We ran rigid-ion Morse (force field) on MgSiO3 (Cm) (+0.75% biaxial strain in the (100) plane) and found that its mean atomic volume is 10.1 Å³ per atom. In the lab, unstrained MgSiO3 (Pbca) shows a volume of 10.42 Å³/atom (diffraction). When AlB₃N₂Sb₂ (Cm) is calculated with PET-MAD-S 1.6 (machine-learned potential), the ΔEf is 0.18 eV atom⁻¹. We ran PBE on wurtzite ZnS (P63mc) (+3.6% shear strain between [11-20] and [1-100]) and found that its strain energy per atom is 2.528 meV atom⁻¹ and its σ_shear is 1.145 GPa. When NaNbF₃ (Pm-3m) (at a pressure of 12 GPa) is calculated with vdW-DF-cx, the mean atomic volume is 13.8 Å³ per atom. We ran PBEsol on P3-type NaCoO₂ and found that its ΔE relative to R-3m is 33.62 meV atom⁻¹. When bcc Co is calculated with PBE (remark: doubtful: the cell is unstable against strain in DFT), the C11 is 183.9 GPa, the C12 is 214.9 GPa and the C44 is 133.4 GPa. When GeSiO4 (Cmmm) (+0.8% biaxial strain in the (001) plane) is calculated with SevenNet-l3i5 (machine-learned potential), the lowest q = 0 optical phonon frequency ν_opt (minus sign if imaginary) is 193.9 cm⁻¹. We ran r2SCAN on Sr₂AlTaO₆ (P4/mmm) and found that its mean atomic volume is 12.1 Å³ per atom. We ran LDA on CsRbBi2F8 (P2/m) (+0.5% biaxial strain in the (010) plane) and found that its calculated direct band gap is 4.465 eV. When half-Heusler TiCoAs is calculated with r²SCAN+rVV10, the calculated energy band gap is 1.45 eV. We ran GW (G₀W₀@PBE) on CdZnS₂ (P3m1) (biaxially strained by +4.5% in the (0001) plane) and found that its calculated direct band gap is 1.957 eV. When macedonite (PbTiO₃) (biaxially strained by +0.8% in the (001) plane) is calculated with LDA, the mean atomic volume is 12.0 Å³ per atom. Experimentally, unstrained PbTiO3 (P4mm) has a volume of 12.62 Å³/atom (298 K, diffraction).